Formula & Space group & System & Method & Remark & High-frequency dielectric constant & experiment \\
\hline
brucite magnesium hydroxide & - & - & HSE06+D3 & - & 2.47 & electronic permittivity 2.5 (brucite, single crystal, along c, square of measured refractive index) \\
rhombohedral cobalt titanate & R-3, rhombohedral & at the r2SCAN+U geometry & r2SCAN+U with independent particles and G0W0's gap & - & 5.96 & electronic permittivity 4.08 (ilmenite, single crystal, along c, 300 K, far-infrared reflectivity fit) \\
kotoite-type magnesium orthoborate & - & - & BLYP & - & 2.83 & - \\
calcite-type iron carbonate & - & - & revPBE+D3 & D3 may have made this false & 6.54 & - \\
perovskite potassium magnesium fluoride & Pm-3m, cubic & - & r2SCAN+D3 & - & 2.03 & electronic permittivity 1.85 (single crystal, infrared reflectivity at room temperature) \\
rhombohedral boron carbide & R-3m, rhombohedral & - & RPBE & - & 8.30 & - \\
ordered scheelite-type bismuth iron molybdate & - & - & BLYP & - & 5.87 & - \\
aragonite CaCO3 & Pnma & on the r2SCAN+rVV10 structure & r2SCAN meta-GGA & - & 2.78 & CaCO3 (R-3c): electronic permittivity 2.63 (in the basal plane, infrared reflectance) \\